DFT results

Within PBEsol, monoclinic AgPbBr3 in Pm (+2.4% biaxial strain in the (001) plane) is found to have a volume of 36.1 Å³ per atom.
orthorhombic Ba2CuNiGe6 in Amm2 (at 2 GPa) was studied in r2SCAN+SOC, where its volume equals 20.2 Å³ per atom.
rhombohedral dititanium nitride (Ti2N) in R-3m (at 8 GPa) was studied in r2SCAN+SOC, where its volume equals 11.9 Å³ per atom. As measured, Ti2N (I41/amd) at ambient pressure has a volume of 12.58 Å³/atom (diffraction).
wurtzite zinc telluride in P6_3mc (+0.75% biaxial strain in the (10-10) plane) was studied in r2SCAN, where its volume equals 28.9 Å³ per atom. Measurements on unstrained ZnTe (P63mc) find a volume of 27.59 Å³/atom (diffraction).
cubic MgZrAuPd in F-43m was studied in WC, where its volume equals 17.8 Å³ per atom.
Within r2SCAN, CdHgZn4Se2Te4 in P2 is found to have a volume of 25.9 Å³ per atom.
tetragonal stannic sulfide (SnS2) in I-42d was studied in r2SCAN, where its volume equals 28.8 Å³ per atom.
hexagonal TaNi5 in P-62m (-4.5% uniaxial strain along [0001]) was studied in OFR2, where its volume equals 11.2 Å³ per atom.
Within SevenNet-l3i5 (machine-learned potential), Cs2LiTlCl6 in Fm-3m (+1.5% biaxial strain in the (001) plane) is found to have a volume of 30.2 Å³ per atom.
Ni5PtB6 in Cm was studied in PET-OMat-S (machine-learned potential), where its volume equals 9.4 Å³ per atom.
BaNiRhP2 in I-4m2 was studied in HSE06, where its volume equals 19.1 Å³ per atom.
AgZn2I5 in P1 was studied in rev-vdW-DF2, where its volume equals 36.8 Å³ per atom.